First-principles data

1. ReSb₄ (P1̄), under biaxial strain of -0.5% in the (100) plane: PET-OMat-S (machine-learned potential) energy relative to the unstrained cell 0.647 meV/atom, mean in-plane stress, positive in tension -0.744 GPa
2. MgZn₃P₂S (P4/mmm): DFT (PBE) volume 19 Å³ per atom
3. MnFe₂Ni₉ (P3̄m1), uniaxial strain ∥ [11̄00]: +1.5%: DFT (PBEsol) volume 11 Å³ per atom
4. NbGa3 (I4/mmm), at 10 GPa: DFT (PBEsol) volume 15 Å³ per atom; vs experiment: NbGa3 (I4/mmm) at ambient pressure: volume 15.69 Å³/atom (diffraction)
5. MgSc₂GeO₆ (P2₁/c), at 5 GPa: DFT (r2SCAN) electron effective mass 1.84 electron masses
6. MnAu2 (I4/mmm), -3% biaxial strain in the (001) plane: DFT (PBEsol) volume 16 Å³ per atom
7. ice VIII (H2O) (I41/amd), +1% biaxial strain in the (001) plane: PBE+D3(BJ) (remark: doubtful) shortest distance from O to its first shell of neighbours 0.990 Å, longest distance from O to its first shell of neighbours 0.990 Å
8. In2AlP2Sb (I-4m2): DFT (r2SCAN) volume 27 Å³ per atom
9. MnRu₂CoGe₂ (P3m1): DFT (LDA) density of states within about 0.2 eV of the Fermi level 0.497 states/eV per atom, spin polarisation near the Fermi level 68.74 %, largest spin moment on one atom 2.943 μB
10. NdPd₂Si₂ (I4/mmm), under biaxial strain of +2.4% in the (001) plane: DFT (r2SCAN) density of states within about 0.2 eV of the Fermi level 0.611 states/eV per atom, spin polarisation near the Fermi level 15.48 %, largest spin moment on one atom 2.800 μB
11. EuSnN₂ (P3m1): DFT (PBE) magnetic moment 1.7 μB per atom
12. In₄TeSeS₂ (P3m1): hybrid DFT (HSE06) calculated band gap 0.8 eV
13. Ca₃InCoO₆ (R3̄c): DFT (r2SCAN) magnetic moment 0.0 μB per atom
14. Ba₃ZrTi₂O₉ (Cmmm): DFT (PBE) volume 14 Å³ per atom
15. LiPdAl₂ (Fm3̄m): DFT (PBEsol) volume 14 Å³ per atom; vs experiment: volume 13.81 Å³/atom (diffraction)
16. K₄CuAlF₈ (C2/m), under biaxial strain of -2% in the (001) plane: DFT (PBEsol) volume 15 Å³ per atom
17. Pb2BiTaO6 (Fm-3m): DFT (LDA) electron effective mass 0.31 electron masses
18. MnS₂ (Pnnm), under biaxial strain of +4.5% in the (001) plane: DFT (PBE) lattice constant a 4.891 Å, lattice constant b 5.813 Å, lattice constant c 3.217 Å, density 4.322 g/cm³, mean distance to the nearest neighbour 2.301 Å, shortest distance from S to its first shell of neighbours 2.301 Å; vs experiment: unstrained MnS2 (hauerite, Pa-3): density 3.5 g/cm³
19. Y2ScAlN4 (R3m), R3m order with 10% unlike pairs: LAK (remark: doubtful: it includes the strain energy of another functional's geometry) formation energy -1.6 eV per atom
20. Ga₈P₃As₂Sb₃ (Pm), under biaxial strain of -1.2% in the (100) plane: DFT (PBE) energy relative to the unstrained cell 3.134 meV/atom, mean in-plane stress, positive in tension -1.653 GPa
21. Pt₂CoVSi₄ (Pm): PET-OMat-S (machine-learned potential) volume 14 Å³ per atom
22. α-WC, under biaxial strain of -1% in the (0001) plane: DFT (PBE) lattice constant a 2.895 Å, lattice constant c 2.860 Å, density 15.66 g/cm³, mean distance to the nearest neighbour 2.200 Å, shortest distance from W to its first shell of neighbours 2.200 Å, longest distance from W to its first shell of neighbours 2.200 Å; vs experiment: unstrained WC (hexagonal, MoC type, P-6m2): a = 2.9, c = 2.831 Å; unstrained WC (hexagonal, P-6m2): density 15.77 g/cm³ (theoretical)
23. ZrNCl, 2D form: PW91 ionization energy 6.7 eV
24. CaMnBi₂ (P4/nmm), under biaxial strain of -2% in the (110) plane: DFT (PBEsol) strain normal to the (110) plane 0.950 %